Simulation summary

r²SCAN gives RbNaPtC2 (P3m1) (remark: doubtful) an ε∞ (isotropic average) of 8.582 and a direction-averaged n(0) of 2.929.

GGA-PBEsol predicts that orthorhombic Cs₂Pb₂I₃Cl₂Br (Amm2, #38) has an ε∞ (isotropic average) of 5.128.

r2SCAN+D3(BJ) gives monoclinic ScHOSe (P2₁/m, #11) an ε∞ (isotropic average) of 6.324 and a direction-averaged n(0) of 2.515.

GGA-PBEsol gives Ga2Te3 (I41md) (+1.5% biaxial strain in the (001) plane) (remark: doubtful) an ε∞ (isotropic average) of 8.134 and a direction-averaged n(0) of 2.852.

GGA-PBEsol predicts that tetragonal CdSb₂ (P4₃2₁2, #96) (remark: doubtful: the k-mesh, or the interpolation on it, may be too coarse) has an ε∞ (isotropic average) of 14.76.

GGA-PBEsol gives BaPb2Te3 (P-3m1) (remark: doubtful) an ε∞ (isotropic average) of 13.81 and a direction-averaged n(0) of 3.716.

GGA-PBEsol gives monoclinic LiTlSSe (Cc, #9) (remark: doubtful) an ε∞ (isotropic average) of 7.377 and a direction-averaged n(0) of 2.716.

GGA-PBEsol gives monoclinic Pb₃S₂BrCl (Cm, #8) (remark: doubtful) an ε∞ (isotropic average) of 7.483 and a direction-averaged n(0) of 2.736.

GGA-PBEsol gives orthorhombic K₂NaLiTeSe (I2₁2₁2₁, #24) an ε∞ (isotropic average) of 4.241 and a direction-averaged n(0) of 2.059.

r²SCAN predicts that trigonal B₆Sb₅P (P31m, #157) (shear strain of +1.5% between the [112̄0] and [0001] directions) (remark: doubtful) has an ε∞ (isotropic average) of 10.55 and a direction-averaged n(0) of 3.249.

AM05 predicts that Y2CN2O2 (P63/mmc) (+2.25% uniaxial strain along [0001]) has an ε∞ (isotropic average) of 4.068, a direction-averaged n(0) of 2.017 and a ne − no of 0.308.

r²SCAN predicts that CsRb2InCl4 (P2/m) has an ε∞ (isotropic average) of 2.704 and a direction-averaged n(0) of 1.644.

HLE16 predicts that orthorhombic Pb₃ZnSeTe₃ (Amm2, #38) has an ε∞ (isotropic average) of 10.63 and a direction-averaged n(0) of 3.260.

r²SCAN gives trigonal RbTlS (P3m1, #156) an ε∞ (isotropic average) of 5.050 and a direction-averaged n(0) of 2.247.

GGA-PBEsol predicts that spinel CdIn2O4 (Fd-3m) (remark: doubtful) has an ε∞ (isotropic average) of 5.063 and a direction-averaged n(0) of 2.250.

GGA-PBEsol predicts that BaSrCdAs2 (Cmc21) (remark: doubtful) has an ε∞ (isotropic average) of 11.04, a Tr(κL)/3 at 300 K of 1.886 W m⁻¹ K⁻¹, an orientation-averaged phonon thermal conductivity at 300 K for isotopically pure material of 1.891 W m⁻¹ K⁻¹ and a direction-averaged n(0) of 3.323.

r2SCAN+D3(BJ) gives orthorhombic CsK₂LiCl₄ (Cmmm, #65) an ε∞ (isotropic average) of 2.466 and a direction-averaged n(0) of 1.570.

Experimentally, InGa4N5 (alloy, P63mc) has a thermal conductivity of 4.7 W/(m K) (film, doped, 125 nm, along c, 295 K, time-domain thermoreflectance). GGA-PBEsol predicts that orthorhombic InGa₄N₅ (Imm2, #44) (remark: doubtful) has an ε∞ (isotropic average) of 6.686, a Tr(κL)/3 at 300 K of 78.53 W m⁻¹ K⁻¹, an orientation-averaged phonon thermal conductivity at 300 K for isotopically pure material of 89.15 W m⁻¹ K⁻¹ and a direction-averaged n(0) of 2.586.

HLE16 predicts that KTlTeSe4 (Cm) has an ε∞ (isotropic average) of 7.461 and a direction-averaged n(0) of 2.732.

GGA-PBEsol gives KLaBaF6 (P3) an ε∞ (isotropic average) of 2.553, a direction-averaged n(0) of 1.598, a ne − no of 0.020 and a lowest optical-branch frequency at the BZ center (negative for an imaginary mode) of 16.92 cm-1.

LDA predicts that tetragonal Na₃LiCl₃Br (P4/mmm, #123) has an ε∞ (isotropic average) of 2.779, a direction-averaged n(0) of 1.667 and a ne − no of 0.001.

GGA-PBEsol gives monoclinic sodium hydrogen selenide (Cc, #9) an ε∞ (isotropic average) of 2.983 and a direction-averaged n(0) of 1.727.

GGA-PBEsol gives Au3NbS3Te (R3m) (remark: doubtful) an ε∞ (isotropic average) of 8.654 and a direction-averaged n(0) of 2.942.

r²SCAN gives Na6TePo2 (Immm) an ε∞ (isotropic average) of 4.313 and a direction-averaged n(0) of 2.077.